DFT results

compound	symmetry	system	theory	remark	result	lab value
InGaSeTe	R3m	biaxially strained by -1.5% in the ordered crystal's own (0001) plane	PBE+D3(BJ)	-	lattice constant a 3.999 Å; lattice constant c 25.04 Å	-
(100) Ga3As2Sb surface	Imm2	8.3 Å thick	DFT (PBEsol)	-	ionization potential 4.8 eV	-
(100) MnVO4 surface	Pmn2_1	8.6 Å thick	DFT (PBE)	doubtful	largest local magnetic moment (spin contribution) 3.031 μB	-
VGaSb	P3112	(0001) surface, 11.6 Å film	DFT (PBEsol)	-	theoretical band gap 0.0 eV	-
Zn4SSe2Te	P3m1	-	PBE0@PBE	-	theoretical minimum vertical band gap 1.896 eV	-
romarchite (tin monoxide)	-	-	DFT (LDA)	-	volume per atom 17 Å³ per atom	volume = 17.46 Å³/atom (diffraction)
(11-20) Ga4PAs3 surface	R3m	10.1 Å thick	DFT (PBEsol)	-	ionization potential 5.0 eV	-
orthorhombic tridymite (silica)	C222_1	(110)-oriented surface, 13.2 Å thick	DFT (PBE)	-	surface formation energy 1.7 J m-2	SiO2 (phase not stated): mean surface energy = 0.287 J/m² (surface free energy in vacuo)
Cd5MgS5Se	P31m	-	DFT (r2SCAN)	-	volume per atom 25 Å³ per atom	-
In6As5Sb	Pm	Va_In^{0} (site 3 of 6), calculated in a cell of 24 atoms	DFT (PBE)	-	theoretical energy gap between occupied and unoccupied states 0.000 eV	-
TiCrC2	R-3m	-	SevenNet-l3i5 (machine-learned potential)	-	Hill shear modulus 124.5 GPa; Young's modulus (Voigt–Reuss–Hill average) 320.4 GPa; stiffness matrix element C11 407.5 GPa; stiffness matrix element C12 171.7 GPa; stiffness matrix element C13 179.1 GPa; stiffness matrix element C33 385.3 GPa	-
ZrNbO4	P-4m2	-	DFT (PBE)	doubtful	DOS within ~0.4 eV of EF 0.513 states/eV per atom	-
(11-20) KScO2 surface	R-3m	9.6 Å thick	DFT (LDA)	-	CBM depth below vacuum 1.3 eV	-
1T-hafnium disulfide	-	atomically thin sheet, 5-layer-thick film	SevenNet-0+D3(BJ) (machine-learned potential)	-	cleavage energy Ecl 0.4 J m-2	-
ZrO2	P42/nmc	-	DFT (PBEsol)	-	lattice constant a 3.587 Å; lattice constant c 5.176 Å	a = 5.11 Å (tetragonal, face-centred fluorite-type cell)
(110) Ti2HgSn surface	Pmmm	9.7 Å thick	DFT (PBEsol)	-	DOS within ~0.2 eV of EF 1.099 states/eV per atom	-